## AgNi<sub>2</sub>Pt<sub>2</sub>Ru<sub>3</sub> (space group Pmm2)
HSE06 results
computed band gap: 0.00 eV

## Au2Pb3 (space group P63/mmc), +0.5% biaxial strain in the (0001) plane
r²SCAN results
atomic volume: 27.1 Å^3/atom

## AlIn<sub>2</sub>NSb<sub>2</sub> (space group F222)
HSE06 results
remark: doubtful: it includes the strain energy of another functional's geometry
enthalpy of formation: 0.37 eV atom⁻¹

## B<sub>2</sub>O<sub>6</sub>PbSr (space group R-3)
HSE06 results
computed band gap: 3.56 eV

## Cd<sub>2</sub>In<sub>3</sub>MnS<sub>8</sub> (space group R-3m)
r²SCAN results
reflectance R at λ = 589 nm: 19.66 %
n at 589 nm: 2.580
k at 589 nm: 0.168
n at 193 nm: 2.272
k at 193 nm: 1.844

## PdCu2Zn2 (space group R-3m)
r²SCAN results
a-axis length: 4.134 Å
c: 13.11 Å
theoretical density: 9.354 g/cc
mean NN distance: 2.524 Å

## Be3ZnTe3S (space group Imm2), Cm order with 42% unlike pairs
HSE06 results
ΔE vs. R3m order: 6.647 meV/atom

## wolframite-type InO<sub>4</sub>Ta, -1% [100] uniaxial strain
LAK results
atomic volume: 12.4 Å^3/atom
experimental value: unstrained InO4Ta (P2/c): volume = 11.98 Å³/atom (diffraction)

## Ni<sub>3</sub>P<sub>2</sub> (space group P-4m2)
HSEsol+SOC results
average DOS within approximately ±0.2 eV of the Fermi level: 0.431 states/eV per atom

## CrN<sub>3</sub>VZr (space group P3m1), (0001)-plane biaxial strain: +0.75%
LDA results
atomic volume: 9.3 Å^3/atom

## C<sub>14</sub>H<sub>14</sub>N<sub>4</sub>O<sub>4</sub> (space group P-1), at 4 gigapascals
r²SCAN+D3(BJ) results
remark: doubtful
directionally averaged hole effective mass (harmonic mean): 7.017 m₀

## CoO<sub>6</sub>Sr<sub>2</sub>W (space group Fm-3m)
PBEsol results
atomic volume: 12.1 Å^3/atom
experimental value: CoO6Sr2W (P21/c): volume = 12.39 Å³/atom (diffraction)

## GeAs2Te4 (space group R-3m), +2% uniaxial strain along [11-20]
rev-vdW-DF2 results
strain energy: 2.286 meV/atom
stress along the uniaxial loading direction (positive for tension): 1.310 GPa

## BaFeP<sub>2</sub>Pd (space group F222)
MACE-MPA-0 (machine-learned potential) results
Debye temperature (elastic): 294.1 K

## Ag<sub>2</sub>O<sub>4</sub>SiZn (space group Pc), (001)-plane biaxial strain: -1.6%
PBEsol results
atomic volume: 12.6 Å^3/atom
experimental value: unstrained Ag2O4SiZn (Pc): volume = 12.98 Å³/atom (diffraction)

## CrOPSi (space group Pmc2<sub>1</sub>), up-up-down-down spin configuration
HSE06 results
net magnetic moment μ: 0.00 μ_B/atom